Simulation summary

compound & symmetry & system & functional & remark & result & measured \\
\hline
Heusler Co2MnGa & Fm-3m & (110) surface, 4.0 Å film & DFT (PBEsol) & - & mean NN distance 2.377 Å; distance between the top and bottom atomic planes of the slab 2.417 Å; minimum atomic pair distance r$_{min}$ 2.355 Å & - \\
CsCl-type thallium iodide(110) & - & 11.9 Å film & DFT (r2SCAN) & - & electron affinity (EA) 3.54 eV & TlI (Cmcm): electron affinity = 3 eV (p-type) \\
TaSiC$_2$(11$\bar{2}$0) & #160 & 8.0 Å film & DFT-LDA & doubtful: it includes the strain energy of another functional's geometry & surface energy per unit area 2.31 J m-2 & - \\
cesium hexafluoromanganate(IV) & #225 & neutral F-site vacancy (V$_\text{F}$), 36-atom cell, from the pure elements & DFT (PBEsol) & - & defect formation enthalpy ΔH$_f$ 3.33 eV & - \\
W$_2$SSe$_3$ & #2 & neutral S-site vacancy (V$_\text{S}$), 24-atom cell, from the pure elements & optB88-vdW & doubtful: it includes the strain energy of another functional's geometry & defect formation enthalpy ΔH$_f$ 3.58 eV & - \\
Cd2SSe & P-4m2 & - & DFT (PBE) & - & calculated energy gap 0.68 eV & - \\
WMoSi$_4$ & #11 & - & DFT (PBEsol) & - & minimum atomic pair distance r$_{min}$ 2.582 Å & - \\
TiCrP & P-62m & - & DFT (PBEsol) & - & a-axis lattice constant 6.344 Å; lattice constant c 3.200 Å; ρ 5.843 g/cm3; mean NN distance 2.379 Å; minimum atomic pair distance r$_{min}$ 2.270 Å & a = 6.4, c = 3.29 Å (diffraction) \\
Ag2Sb2TeSe3 & I4/mmm & - & DFT (r2SCAN) & doubtful: the cell and its end members may not have kept one structure & excess enthalpy over a mechanical mixture of P4/mmm AgSbTe$_2$ and P4/mmm AgSbSe$_2$ 1.141 meV per atom & - \\
SnGeSi(010) & #8 & 8.3 Å film, hydrogen-capped & rVV10 & - & calculated energy gap 1.14 eV & - \\
orthorhombic ruthenium diboride(100) & - & 4.3 Å film & DFT (r2SCAN) & - & surface energy per unit area 2.88 J m-2 & - \\
BiSbS$_3$ & #62 & two-dimensional crystal, 2 layers & HSE06@PBE & - & calculated direct gap E$_g$,dir 1.950 eV & - \\